r2SCAN meta-GGA run on ZnAs2 [Pna21], on the lattice of ZnP2 finished: computed band gap = 1.20 eV [experiment: unstrained ZnAs2 (monoclinic, P21/c): band gap 1.05 eV (exciton optical spectroscopy)]
vdW-DF2 run on ordered Hg₀.₄Cd₀.₆S₀.₈Se₀.₂ [R3m], under biaxial strain of +3% in the (0001) plane finished: lowest optical phonon at the zone centre (negative if imaginary) = 17.94 cm⁻¹
LAK run on CuSnBiTe [R3m] (remark: doubtful: it includes the strain energy of another functional's geometry) finished: formation energy = -0.04 eV per atom
PET-MAD-S 1.6 (machine-learned potential) run on Cd₆SSeTe₄ [P3m1] finished: volume = 32.3 Å³ per atom
r2SCAN+D3(BJ) run on Cu2CdSnTe3S [Cm] finished: energy of mixing from Cu2CdSnTe4 and Cu2CdSnS4 in the I-42m structure = 19.36 meV/atom
rVV10 run on ordered GeS₁.₅Se₀.₅ [Cm] finished: mean electron effective mass = 0.55 electron masses
DFT (PBEsol) run on N₅Nb₂Ta₂Ti [P3m1], at the lattice parameters of TiNb₂Mo₂N₅ finished: resistivity at 300 K = 29.8 μΩ cm
DFT-LDA run on zinc-blende CdSe [F4̄3m], +3% strain applied along the [110] axis finished: lowest optical phonon at the zone centre (negative if imaginary) = 171.5 cm⁻¹